DFT results

Within LDA, Ta2VFe3 in R-3m (remark: doubtful; without LO-TO splitting) is found to have a highest-frequency Γ mode without LO–TO splitting of 356 cm^-1.
ordered Mg0.5Cd0.5Se0.5Te0.5 in R3m (+2% isotropic strain within the (10-10) plane) was studied in GGA-PBEsol, where its volume equals 30.8 Å3/atom.
Within GGA-PBEsol, Al7CaMgSr in P-4m2 (under 2 GPa) is found to have a volume of 21.1 Å3/atom.
AgInSe2 in P4_2/m (+0.5% [100] uniaxial strain) was studied in GGA-PBEsol (remark: doubtful), where its hole effective mass m_h* harmonically averaged over directions equals 0.748 mₑ.
AsHNaSc in P6_3mc was studied in GGA-PBEsol, where its bulk modulus B_0 equals 44 GPa.
AgAlCuPt in Pmmm was studied in OFR2, where its formation energy from the elements equals -0.36 eV atom⁻¹.
Rb2Sn3Te5 in C2/m was studied in r²SCAN, where its calculated lowest direct bandgap equals 0.434 eV.
InPSTe2 in Imm2 (under 1 GPa) was studied in r²SCAN, where its longest S bond length in the first coordination shell equals 2.913 Å and its ΔV/V_0 equals -5.179 %.
Within vdW-DF3-opt1, Ge4Ni4Ti3 in Immm is found to have a volume of 13.5 Å3/atom.
chalcopyrite As2MgSi was studied in HSE, where its E_onset (α = 10 μm⁻¹) equals 3.016 eV, its optical reflectance for 589 nm light equals 27.13 %, its n at 589 nm equals 3.174, its imaginary part of the refractive index at 589 nm equals 0.001, its n at 193 nm equals 1.842 and its imaginary part of the refractive index at 193 nm equals 2.547.
C6H8N2O2 in P21/c (at 4 GPa) was studied in HSE06+D3(BJ) (remark: without LO-TO splitting), where its highest-frequency Γ mode without LO–TO splitting equals 3238 cm^-1.
Within GGA-PBEsol, K2PdS2 in Immm is found to have a bulk modulus B_0 of 37 GPa.
I2Mn in C2/m (in the unit cell of MnAt2) was studied in rVV10 (remark: doubtful), where its electron effective mass equals 1.60 mₑ.
HITeZr in R3m was studied in rev-vdW-DF2, where its volume equals 23.5 Å3/atom.
Within PET-OMAD-S (machine-learned potential), BeCd3S4 in I-42m (+2% strain along [110], no Poisson relaxation) is found to have an elastic strain energy of 2.826 meV per atom and a uniaxial stress (tension positive) of 2.079 GPa.
Within SCAN+rVV10, B6Ir21Sn2 in Fm-3m is found to have a D(E) averaged from about 0.4 eV below to about 0.4 eV above E_F of 0.596 states/eV per atom.
Within LDA, C6H8O4 in P-1 (remark: doubtful: it includes the strain energy of another functional's geometry) is found to have a formation energy from the elements of -0.55 eV atom⁻¹.
Within GGA-PBEsol, ZrTi2GeO8 in Cm (at 10 GPa) (remark: doubtful) is found to have a hole effective mass m_h* harmonically averaged over directions of 4.284 mₑ.
AlCoIrMn in P4_222 was studied in HSE (remark: doubtful: it includes the strain energy of another functional's geometry), where its relative energy vs. F-43m ordering equals -0.288 meV per atom.
C4H5IN2O in P-1 was studied in N12 (remark: doubtful), where its electron effective mass equals 1.57 mₑ.
Co2NiSi2 in P3m1 was studied in r²SCAN (remark: doubtful: it includes the strain energy of another functional's geometry), where its formation energy from the elements equals -0.02 eV atom⁻¹.
NiO2 in I41/amd was studied in rVV10, where its formation energy from the elements equals -0.68 eV atom⁻¹.
F6K2LaNa in I4/m was studied in r²SCAN (remark: doubtful), where its hole effective mass m_h* harmonically averaged over directions equals 3.728 mₑ.
InGaMgO4 in R3m (+0.8% biaxial strain in the (0001) plane) was studied in GGA-PBEsol, where its elastic strain energy equals 1.166 meV per atom and its mean in-plane stress σ_∥ (positive = tensile) equals 2.155 GPa.
Ag2PbSiSe2Te2 in C2 was studied in MACE-MPA-0 (machine-learned potential), where its formation energy from the elements equals -0.24 eV atom⁻¹.
Experimentally, unstrained AlN3Ti4 (P63/mmc) has a volume of 11.33 Å³/atom (diffraction). Within MACE-MPA-0 (machine-learned potential), AlN3Ti4 MAX phase (-1.2% isotropic strain within the (0001) plane) is found to have a volume of 11.1 Å3/atom.
Within r²SCAN, C5STi6 in C2/m is found to have a D(E) averaged from about 0.4 eV below to about 0.4 eV above E_F of 0.287 states/eV per atom.
ScMn2Ga4 in I4/mmm was studied in PBEsol+DMFT, where its largest persistent d-electron local moment in the paramagnet equals 2.448 μ_B and its maximum short-time (τ = 0) d-shell moment equals 2.959 μ_B.
Experiment gives CdI2 (phase not stated) an exciton binding energy of 0.17 eV (single crystal, metastable exciton X1 near 6 eV, above the fundamental edge, reflectivity) and a refractive index of 2.7 (at 600 nm). CdI2 in R-3m was studied in G0W0+BSE, where its binding energy of the first direct exciton equals 0.474 eV and its refractive index at λ = 589 nm from the Bethe–Salpeter equation equals 2.442.
Within HSE, Mg2O6PbZr in R3 is found to have a volume of 11.7 Å3/atom.
Within SOGGA11, MgNi2Y in P6_3/mmc is found to have a volume of 18.7 Å3/atom.
Ir2Ta3Ti3 in R32 was studied in r²SCAN, where its volume equals 16.2 Å3/atom.